Simulation summary

Formula  Symmetry  Theory  Formation enthalpy [eV per atom]  lab value
tetragonal CdGaAlSnP<sub>4</sub>  I-4  HSE06  -0.38  -
orthorhombic HfSnS<sub>3</sub>  Pnma  r2SCAN  -1.29  -
magnesium manganese tungsten nitride MgMnW₃N₅  No. 186  r2SCAN  -0.71  -
rhombohedral Li<sub>4</sub>Pd<sub>2</sub>SnGe  R3m  r2SCAN+rVV10  -0.55  -
hexagonal CsScTe<sub>2</sub>  P6<sub>3</sub>/mmc  r2SCAN+rVV10  -1.48  -
tetragonal Zr<sub>5</sub>Ag<sub>2</sub>H<sub>8</sub>  I4/mmm  PBEsol  -0.54  -
cubic Cs<sub>3</sub>Ga<sub>6</sub>Ge<sub>7</sub>As<sub>4</sub>  F-43m  r2SCAN+rVV10  -0.28  -
triclinic MgMoO<sub>3</sub>  P-1  r2SCANh  -2.38  -
YScBr3  C2/m  HSE06+D3  -1.67  -
orthorhombic TaNi<sub>2</sub>TeSe  Pnma  r2SCAN+rVV10  -0.51  -
orthorhombic Ta<sub>3</sub>W<sub>8</sub>N<sub>18</sub>  Amm2  r2SCAN  -0.68  -
cubic HfZr<sub>3</sub>N<sub>4</sub>  Pm-3m  r2SCAN  -1.92  -
hexagonal KHg<sub>2</sub>  P6/mmm  r2SCAN  -0.28  KHg2 (orthorhombic, Imma): formation enthalpy -18.5 kcal/mol (298 K)
γ-brass Cu<sub>9</sub>Ga<sub>4</sub>  -  r2SCAN  -0.12  -
Sc2Ni4Al3  Cmce  r2SCAN  -0.59  -
rhombohedral Mg<sub>2</sub>RuZn<sub>3</sub>  R-3m  r2SCAN  -0.24  -
orthorhombic Cu<sub>2</sub>AlTe<sub>3</sub>  Cmc2<sub>1</sub>  PBEsol  -0.18  -
HfV26N27  P-6m2  r2SCAN  -1.35  -
monoclinic KBa<sub>2</sub>ReO<sub>6</sub>  P2<sub>1</sub>/c  r2SCAN  -2.48  -
rock-salt indium monoselenide  Fm-3m  r2SCAN+rVV10  -0.56  InSe (R3m): formation enthalpy -118 kJ/mol, or -0.6114 eV/atom (powder, 298 K, standard enthalpy from Barin's thermochemical tables)
tetragonal Ba<sub>2</sub>SrFe<sub>2</sub>O<sub>6</sub>  I4/mmm  r2SCAN+U  -2.51  -
monoclinic La<sub>47</sub>MgNi<sub>15</sub>C  Cm  r2SCAN  -0.15  -
tetragonal HoPaO<sub>4</sub>  I4<sub>1</sub>/amd  HSE06  -3.90  -
rhombohedral BiMgO<sub>3</sub>  R3  r2SCAN  -1.78  -
Au4Ge5P3  P1  r2SCAN  -0.09  -
RbKCu2Te2  P2/m  r2SCAN  -0.70  -
FeGaO3  R-3  r2SCAN+U+rVV10  -1.92  -
monoclinic LaWB<sub>4</sub>  P2/m  r2SCAN+rVV10  -0.50  -
orthorhombic Li<sub>2</sub>NdCuOTeS  Pmmn  r2SCAN+rVV10  -1.76  -
tetragonal beryllium selenide  P4<sub>2</sub>/mnm  r2SCAN+rVV10  -0.88  -
orthorhombic BaSrSiS<sub>4</sub>  Pnma  r2SCAN  -1.84  -
orthorhombic Hf<sub>2</sub>AgB<sub>3</sub>  Cmcm  r2SCAN  -0.78  -